PdTlSe (C2/m) was studied in PET-OMat-S (machine-learned potential), where its formation energy equals -0.36 eV/atom.
HfTaSeTe3 (Pm) (-2% biaxial strain in the (001) plane) was studied in DFT (r2SCAN), where its density of states within about 0.2 eV of the Fermi level equals 0.433 states/eV per atom.
Co2PdFe4 (I4mm) (-0.8% biaxial strain in the (110) plane) was studied in DFT (PBEsol), where its density of states within about 0.2 eV of the Fermi level equals 0.755 states/eV per atom, its spin polarisation near the Fermi level equals -23.08 %, its largest spin moment on one atom equals 2.760 μB, its energy relative to the unstrained cell equals 1.758 meV/atom and its mean in-plane stress, positive in tension equals -2.970 GPa.
Y3GeC (Pm-3m) was studied in PET-OMat-S (machine-learned potential), where its longitudinal speed of sound in a polycrystal equals 5.619 km/s, its transverse speed of sound in a polycrystal equals 3.467 km/s and its elastic Debye temperature equals 404.5 K.
PdPtNi2Si4 (P1) (P1 order with 67% unlike pairs) was studied in MACE-MPA-0 (machine-learned potential), where its bulk modulus equals 166 GPa.
Hf2TaWCr8 (P-4m2) was studied in DFT (PBEsol), where its volume equals 13.7 Å³/atom.
In experiments on unstrained MoGe2 (Pnma), the volume is 15.65 Å³/atom (diffraction). Within DFT (r2SCAN), β-MoGe2 (+2.4% biaxial strain in the (100) plane) is found to have a volume of 15.6 Å³/atom.
C4H12Br6O4Ta2 (P-1) was studied in HSE12+SOC, where its calculated band gap equals 3.88 eV.